Task: estimate the DFT-PBEsol result for tetragonal BaCa2MgO in P4/mmm, no. 123 (fixed BaSr2MgO cell) (remark: without LO-TO splitting).
Answer: highest phonon wavenumber at q = 0 (without LO–TO splitting) 213 cm^-1

Task: estimate the DFT-PBEsol result for ZnWO4 in P2/c (remark: without LO-TO splitting).
Answer: highest phonon wavenumber at q = 0 (without LO–TO splitting) 880 cm^-1
As measured, it has a highest zone-centre phonon of 906.9 cm⁻¹ (Raman scattering).

Task: estimate the DFT (LDA) result for cubic IrPtAl2 in Fm-3m, no. 225 (remark: without LO-TO splitting).
Answer: highest phonon wavenumber at q = 0 (without LO–TO splitting) 327 cm^-1

Q: What does DFT (LDA) give for wurtzite BP in P63mc (remark: without LO-TO splitting)?
A: The highest phonon wavenumber at q = 0 (without LO–TO splitting) is 814 cm^-1.
In experiments on BP (zinc blende, F-43m), the highest zone-centre phonon is 794 cm⁻¹ (300 K, Raman scattering).